First-principles data

At the r2SCAN level, 4H-ZnS (P63mc) (+1% biaxial strain in the (11-20) plane) shows an optical transition energy (median) of 6.792 eV, a ΔE vs. the undeformed cell of 1.586 meV atom⁻¹ and a half-trace of the in-plane stress tensor (compression negative) of 1.433 GPa.

Experimentally, unstrained Zn3P2 (tetragonal, P42/nmc) has a band gap of 1.5 eV (direct). According to GW (G0W0 from r2SCAN), alpha-zinc phosphide (under biaxial strain of -2% in the (001) plane) has a computed energy band gap of 0.9 eV.

At the MACE-MPA-0 (machine-learned potential) level, C₂NiSc (Amm2, No. 38) (remark: without LO-TO splitting) shows a highest Γ-point phonon frequency of 1292 cm^-1.

At the PBEsol level, Co2NiIrAl4 (Pmm2) (remark: without LO-TO splitting) shows a highest Γ-point phonon frequency of 404 cm^-1.

At the PET-OMat-S (machine-learned potential) level, Ge₄Ru₃W (R3, No. 146) shows an E_form of -0.1 eV atom⁻¹.

According to mTASK, AsO₂ (arsenic dioxide) (I4₁/amd, No. 141) has a density of states N(E) averaged over approximately EF ± 0.2 eV of 0.271 states/eV per atom.

According to N12, ordered Ga₀.₄Al₀.₆P (Cm, No. 8) (under uniaxial strain of +1.5% in the [100] direction) has a strong-absorption edge at α = 10 × 10⁴ cm⁻¹ of 3.085 eV, a spectral reflectance at 589 nm of 29.20 %, a refractive index at 589 nm of 3.351, a k at 589 nm of 0.002, a refractive index at 193 nm of 1.278 and a k at 193 nm of 2.782.

According to r2SCAN+D3(BJ), C₄OS₅ (Pc, No. 7) (under an applied pressure of 2 GPa) has a computed minimum direct band gap of 1.671 eV.

According to r2SCAN, La₄P₂SSb (P2/m, No. 10) has a bulk modulus K of 71 GPa.

As measured, PtSSb (P213) at ambient pressure has a band gap of 0 eV (a metal, no gap). According to HSE06, PtSSb (P2₁3, No. 198) (under an applied pressure of 2 GPa) has a computed energy band gap of 0.0 eV.

At the HSE03 level, Au₂InMn (Pmmm, No. 47) shows a computed energy band gap of 0.0 eV.

At the PBEsol level, Ge₂O₇Sr₃ (I4/mmm, No. 139) (under uniaxial strain of +1.5% in the [110] direction) shows a harmonic average of the effective mass of holes over crystal directions of 1.365 m0, a ΔE vs. the undeformed cell of 1.919 meV atom⁻¹ and a uniaxial stress σ (positive in tension) of 3.583 GPa.

At the HSE06 level, Li₂MgSnTe₄ (I4̄, No. 82) (remark: doubtful) shows a me* of 0.46 m0.

According to r2SCAN, NiSi₂TiV₂ (R3̄m, No. 166) (under biaxial strain of -4.5% in the (0001) plane) has a ΔE vs. the undeformed cell of 30.73 meV atom⁻¹ and a half-trace of the in-plane stress tensor (compression negative) of -6.374 GPa.

In experiments on unstrained SiC (R3m), the volume is 10.36 Å³/atom (diffraction). At the Tersoff (force field) level, 87R-silicon carbide (under biaxial strain of +1.2% in the (112̄0) plane) shows an atomic volume of 10 Å^3/atom.

According to HSE06, Hg₃Se₅TeZn₃ (P3m1, No. 156) has a computed energy band gap of 0.6 eV.